{"formula": "FeCo2Ni", "sg": "P4/mmm", "case": "copper incorporated on the iron sublattice (Cu_Fe), 25% Cu", "xc": "PW91", "density of states within about 0.4 eV of the Fermi level [states/eV per atom]": 1.068, "spin polarisation near the Fermi level [%]": -51.47, "net spin moment of the cell [μB]": 22.67, "largest spin moment on one atom [μB]": 2.602}
{"formula": "Pb6S5Se", "sg": "P-3m1", "case": "(10-10) facet, 11.1 Å film", "xc": "GGA-PBE", "surface energy [J/m2]": 0.36}
{"formula": "WAlN2", "sg": "P3m1", "case": "(11-20) facet, 5.9 Å film", "xc": "rSCAN", "ionization potential [eV]": 3.93}
{"formula": "AsP", "sg": "R3m", "case": "(11-20) facet, 9.1 Å film", "xc": "GGA-PBEsol", "ionization potential [eV]": 4.98}
{"formula": "Sn3GeSi2N8", "sg": "C2", "case": "Al substituting for Si, 1 in 4", "xc": "GGA-PBE", "remark": "doubtful", "net spin moment of the cell [μB]": 0.447, "largest spin moment on one atom [μB]": 0.105}
{"formula": "ZrO2", "sg": "Pca2_1", "case": "(010) facet, 10.2 Å film", "xc": "rigid-ion Morse (force field)", "surface energy [J/m2]": 2.84, "experiment": "ZrO2 (monoclinic, P21/c): mean surface energy = 1.9 J/m² (surface enthalpy, derived from calorimetric data)"}
{"formula": "TaTe2", "sg": "P6_3/mmc", "case": "isolated sheet, 2 layers", "xc": "LDA (VWN)", "calculated band gap [eV]": 0.00, "experiment": "bulk TaTe2 (C2/m): band gap = 0 eV (metallic, no gap)"}
{"formula": "β-BiI", "sg": "C2/m", "case": "Pb substituting for Bi (5-fold site), 1 in 12", "xc": "PBE+D3(BJ)", "calculated widest gap near the Fermi level [eV]": 0.362, "calculated gap between filled and empty levels [eV]": 0.000, "experiment": "undoped BiI (C2/m): band gap = 0.09 eV (ARPES)"}
{"formula": "TiCu", "sg": "Pnma", "case": "(100) facet, 7.8 Å film", "xc": "GGA-PBE", "density of states within about 0.2 eV of the Fermi level [states/eV per atom]": 1.482}
{"formula": "Ag2CO3", "sg": "P21/m", "xc": "HSE06@PBE", "calculated smallest direct gap [eV]": 2.627}
{"formula": "Ta3CN2", "sg": "Ama2", "case": "(010) facet, 9.1 Å film", "xc": "GGA-PBE", "surface energy [J/m2]": 3.37}
{"formula": "InGa2As3", "sg": "P1", "case": "neutral vacant gallium site (Va_Ga) (site 2 of 4), 24-atom cell, from the pure elements", "xc": "DFT-LDA", "remark": "doubtful", "formation energy [eV]": 3.04}
{"formula": "ordered In0.2Al0.8P0.5Sb0.2As0.3", "sg": "Cm", "xc": "MACE-MPA-0 (machine-learned potential)", "longitudinal speed of sound in a polycrystal [km/s]": 5.626, "transverse speed of sound in a polycrystal [km/s]": 2.955, "elastic Debye temperature [K]": 341.1}
{"formula": "CoFe", "sg": "Imma", "case": "(001) facet, 16.1 Å film", "xc": "GGA-PBE", "density of states within about 0.2 eV of the Fermi level [states/eV per atom]": 0.740, "spin polarisation near the Fermi level [%]": -59.30, "largest spin moment on one atom [μB]": 2.888}
{"formula": "Zn3TeO6", "sg": "R3", "xc": "HSE06+D3(BJ)", "calculated widest gap near the Fermi level [eV]": 3.243, "calculated gap between filled and empty levels [eV]": 3.243}
{"formula": "BiSb3Se3Te3", "sg": "P1", "case": "neutral Te vacancy (site 3 of 3), 30-atom cell, from the pure elements", "xc": "PBEsol+D3(BJ)", "remark": "doubtful: it includes the strain energy of another functional's geometry", "formation energy [eV]": 1.86}
{"formula": "NbMoN2", "sg": "Imm2", "case": "sulfur incorporated on the nitrogen sublattice (S_N) (next to 4 Mo and 2 Nb), 6.25% S", "xc": "GGA-PBE", "density of states within about 0.4 eV of the Fermi level [states/eV per atom]": 0.421}
{"formula": "PbO", "case": "isolated sheet", "xc": "GGA-PBE", "electron affinity [eV]": 2.01}
{"formula": "ordered AlP0.5Sb0.5", "sg": "R3m", "case": "(11-20) facet, 16.6 Å film", "xc": "LAK", "electron affinity [eV]": 4.00}
{"formula": "TiSiC2", "sg": "P6_3mc", "case": "(11-20) facet, 8.0 Å film", "xc": "RPBE", "calculated smallest direct gap [eV]": 0.956}
{"formula": "rutile-type RuO2", "case": "(100) facet, 11.2 Å film", "xc": "GGA-PBEsol", "surface energy [J/m2]": 1.67}
{"formula": "PtCu4", "sg": "Immm", "case": "(001) facet, 6.6 Å film", "xc": "GGA-PBE", "mean distance to the nearest neighbour [Å]": 2.537, "distance between the film's outermost nuclei [Å]": 5.171, "shortest distance between two atoms [Å]": 2.525}
{"formula": "TiGeSi", "sg": "Fdd2", "case": "(010) surface, 6.4 Å film", "xc": "WC", "work function [eV]": 3.99}
{"formula": "HfZrS4", "sg": "C2/m", "case": "sheet, 3 layers", "xc": "DFT-LDA", "electron affinity [eV]": 5.62}
{"formula": "ordered W0.25Mo0.75S2", "sg": "Pmm2", "case": "neutral vacant sulfur site (Va_S) (site 4 of 4), 24-atom cell, from the pure elements", "xc": "GGA-PBE", "remark": "doubtful: it includes the strain energy of another functional's geometry", "formation energy [eV]": 2.69}
{"formula": "alpha-Bi", "case": "(11-20) facet, 11.5 Å film", "xc": "PBEsol+D3(BJ)", "calculated band gap [eV]": 0.00, "experiment": "bulk Bi (R-3m): smallest direct gap = 0.01 eV (0 K, L-point gap of a semimetal, indirect band overlap)"}
{"formula": "Ge6SiC", "sg": "P3m1", "case": "indium incorporated on the germanium sublattice (In_Ge) (site 3 of 6), 1 in 24", "xc": "GFN1-xTB (tight binding)", "density of states within about 0.4 eV of the Fermi level [states/eV per atom]": 0.220}
{"formula": "BiCl3", "sg": "Pm-3m", "xc": "GGA-PBE", "volume [Å³/atom]": 40.8, "experiment": "BiCl3 (Pna21): volume = 27.58 Å³/atom (diffraction)"}
{"formula": "HfSiC2", "sg": "P3m1", "case": "(11-20) facet, 5.0 Å film", "xc": "MACE-MPA-0+D3(BJ) (machine-learned potential)", "surface energy [J/m2]": 1.89}
{"formula": "L12 Fe3Ni", "sg": "Pm-3m", "case": "(111) surface, 4.0 Å film", "xc": "vdW-DF", "remark": "doubtful: it includes the strain energy of another functional's geometry", "surface energy [J/m2]": 1.99}
{"formula": "hexagonal GeO2", "case": "nitrogen incorporated on the oxygen sublattice (N_O), 16.7% N", "xc": "mBJ", "net spin moment of the cell [μB]": 1, "largest spin moment on one atom [μB]": 0.615}
{"formula": "ordered Sc0.5In0.5N", "sg": "R-3m", "case": "(11-20) facet, 11.5 Å film", "xc": "r2SCAN+D3(BJ)", "calculated smallest direct gap [eV]": 0.651}